First-principles data

formula & space group & system & functional & remark & computed bandgap energy [eV] & measured \\
\hline
MgNi2O3 & Immm & - & vdW-DF-cx & not the ground state & 0.0 & - \\
Hg2SeTe & I2_12_12_1, no. 24 & - & SCAN+rVV10 & - & 0.0 & - \\
monoclinic LaTaO4 & - & - & HSE06 & - & 5.0 & - \\
Cs2InH5 & P4/mmm, no. 123 & - & HSE06 & - & 2.5 & - \\
Fe2Mn & C2/m, no. 12 & -1.5% uniaxial strain along [010] & HSE06 & - & 0.0 & - \\
RbClF & I4/mmm & - & LDA & - & 2.9 & - \\
Cd2Al2Te5 & P-3m1 & - & r2SCAN+D3(BJ) & - & 0.3 & - \\
KAlSe2 & I4/mcm, no. 140 & +2.4% biaxial strain in the (001) plane & B3LYP & - & 4.2 & - \\
SiO2 & P6_222, no. 180 & +1.2% uniaxial strain along [0001] & HSE06 & - & 7.5 & unstrained SiO2 (quartz, P3121): band gap 9.0 eV (approximate) \\
Hf2CoNiSi2Ge2 & Pm, no. 6 & Pm order with 50% unlike pairs & HSE06 & - & 0.0 & - \\
CdMnSSe & Pmm2 & on the lattice of CdZnSSe & PBEsol+DMFT & - & 1.5 & - \\
Ag2AlH5 & P4/mmm & on the lattice of Na2AlH5 & HSE06 & - & 0.9 & - \\
Fe8Co4SiGe3 & P-43m, no. 215 & - & HISS & doubtful: the cell isn't fully relaxed & 0.0 & - \\
Au2B2S2TeSe & C2, no. 5 & - & r2SCAN & - & 0.5 & - \\
antifluorite Mg2Ge & - & - & rSCAN & - & 0.4 & band gap 0.74 eV (extrapolated to 0 K) \\
BaSrTi2O6 & P4/mmm, no. 123 & +1.6% biaxial strain in the (001) plane, other dimensions held & HSE06 & - & 3.1 & Ba0.5Sr0.5TiO3 (alloy, Pm-3m): optical gap 3.96 eV (film) \\
Ca2SnO4 & Fddd & on the lattice of Sr2SnO4 & AM05 & - & 2.3 & unstrained Ca2SnO4 (Pbam): band gap 5.05 eV \\
FeAl & Pm-3m, no. 221 & +1.6% biaxial strain in the (111) plane, other dimensions held & PBEsol+DMFT & - & 0.0 & unstrained FeAl (Pm-3m): band gap 0 eV (metallic, no gap) \\
tetragonal BaTiO3 & - & +1.8% shear strain between [100] and [001] & r2SCAN & - & 2.4 & unstrained BaTiO3 (P4mm): band gap 3.2 eV \\
C2H4N2S2 & P2_1/c, no. 14 & at 1 GPa & evGW@r2SCAN & - & 4.6 & - \\
Zn4SeTe2S & Cm & +0.8% uniaxial strain along [001] & PBEsol & - & 0.8 & - \\
B6NP5 & Pmm2, no. 25 & -3% biaxial strain in the (001) plane & DD-RSH-CAM & - & 1.4 & - \\
Cd2HgZnSe4 & Imm2, no. 44 & - & HSE06 & - & 1.1 & - \\
CsKBa2Sb2 & P-6m2 & - & PBEsol & - & 0.3 & - \\
HfZrW2C4 & P2/m, no. 10 & - & HSE06 & - & 0.0 & - \\
La2AsSe & Fmmm, no. 69 & - & r2SCAN+SOC & - & 0.0 & - \\
Zr4InBi & Cmmm, no. 65 & +3% biaxial strain in the (100) plane, other dimensions held & r2SCAN & - & 0.0 & - \\
In2GaS & Cmcm, no. 63 & -2% biaxial strain in the (010) plane & PBEsol & - & 0.0 & - \\
LiNaAl2Se4 & Pmm2 & - & LAK & - & 2.7 & - \\
ZnSiP2 & Aem2 & - & GW (G0W0@PBEsol) & - & 0.8 & ZnSiP2 (chalcopyrite, I-42d): band gap 2.07 eV (298 K, pseudodirect, possibly indirect) \\
chalcopyrite AgGaS2 & - & - & HSE06 & - & 2.3 & band gap 2.64 eV (chalcopyrite, 298 K, direct) \\
ZrFeC2 & P4/nmm, no. 129 & - & HSE03 & - & 0.0 & - \\